First-principles data

Calculations on Nb2WMo (P2/m) ((100) plane strained biaxially by -3.6%) with DFT-LDA yield an a of 2.888 Å, a b of 4.319 Å, a unit-cell parameter c of 5.076 Å, a density of 12.40 g/cm^3, a mean nearest-neighbor separation of 2.665 Å and a distance from tungsten to the closest atom in its first coordination shell of 2.672 Å.

With r²SCAN+rVV10, we obtain for SnPBr (P3m1) (at 1 GPa) an a of 3.857 Å, a unit-cell parameter c of 6.039 Å, a density of 4.901 g/cm^3, a mean nearest-neighbor separation of 2.674 Å, a distance from phosphorus to the closest atom in its first coordination shell of 2.513 Å and a maximum first-shell bond length around phosphorus of 2.513 Å.

With DFT (PBE), we obtain for a sheet of BiIn2SbTe6 (+2% uniaxial strain along a shortest lattice vector) an a of 4.423 Å, a b of 7.400 Å, a mean nearest-neighbor separation of 2.979 Å, a thickness d from the bottommost to the topmost atom of 7.244 Å, a distance from antimony to the closest atom in its first coordination shell of 2.938 Å and a maximum first-shell bond length around antimony of 3.262 Å.

With PBE+D3(BJ), we obtain for AuScI4 (C2/m) (under 3 GPa) an a of 13.02 Å, a b of 4.041 Å, a unit-cell parameter c of 7.084 Å, a density of 6.761 g/cm^3, a mean nearest-neighbor separation of 2.865 Å and an average nearest-neighbor distance at the 6-coordinate Sc site of 2.859 Å.

Calculations on TaSiAs (P4/nmm) ((001) plane strained biaxially by -0.5%) with DFT (PBEsol) yield an a of 3.464 Å, a unit-cell parameter c of 7.879 Å, a density of 9.974 g/cm^3, a mean nearest-neighbor separation of 2.590 Å, a distance from tantalum to the closest atom in its first coordination shell of 2.650 Å and a maximum first-shell bond length around tantalum of 2.800 Å. Experiment gives unstrained TaSiAs (P4/nmm) a = 3.499, c = 7.857 Å (diffraction).

With DFT (PBEsol), we obtain for Y3TaO7 (C2221) ([010] axis strained uniaxially by +1%) an a of 7.445 Å, a b of 10.54 Å, a unit-cell parameter c of 7.379 Å, a density of 6.418 g/cm^3, a mean nearest-neighbor separation of 2.091 Å and a distance from tantalum to the closest atom in its first coordination shell of 1.931 Å. In experiments on Y3TaO7 (C2221), a = 7.424, b = 10.476, c = 7.452 Å (diffraction, on the paper's own axes).

Calculations on Sn3GeO8 (R-3) with DFT (PBEsol) yield an a of 7.024 Å, a unit-cell parameter c of 8.869 Å, a density of 7.320 g/cm^3 and a mean nearest-neighbor separation of 1.975 Å.

With DFT (PBEsol), we obtain for TaNbNi2Al4 (Cm) (at 10 GPa) an a of 8.724 Å, a b of 3.704 Å, a unit-cell parameter c of 7.436 Å, a density of 7.620 g/cm^3, a mean nearest-neighbor separation of 2.605 Å and a distance from tantalum to the closest atom in its first coordination shell of 2.627 Å.

Calculations on BiSbTe3 (R3m) with PBE+D3(BJ) yield an a of 4.330 Å, a unit-cell parameter c of 30.04 Å, a density of 7.285 g/cm^3 and a mean nearest-neighbor separation of 3.063 Å.

With r2SCAN meta-GGA, we obtain for Zn2GaIn3O8 (R-3m) an a of 6.251 Å, a unit-cell parameter c of 15.12 Å, a density of 6.552 g/cm^3, a mean nearest-neighbor separation of 2.043 Å, a distance from zinc to the closest atom in its first coordination shell of 1.967 Å and a maximum first-shell bond length around zinc of 2.042 Å.

With DFT (PBEsol), we obtain for TaNbN2 (P-6m2) (at 6 GPa) an a of 2.936 Å, a unit-cell parameter c of 5.505 Å, a density of 12.20 g/cm^3, a mean nearest-neighbor separation of 2.182 Å, a distance from nitrogen to the closest atom in its first coordination shell of 2.180 Å and a maximum first-shell bond length around nitrogen of 2.187 Å.

With DFT (PBEsol), we obtain for NbMoN2 (P-6m2) (under 10 GPa) an a of 2.863 Å, a unit-cell parameter c of 5.633 Å, a density of 9.005 g/cm^3, a mean nearest-neighbor separation of 2.163 Å, a distance from niobium to the closest atom in its first coordination shell of 2.190 Å and a maximum first-shell bond length around niobium of 2.190 Å.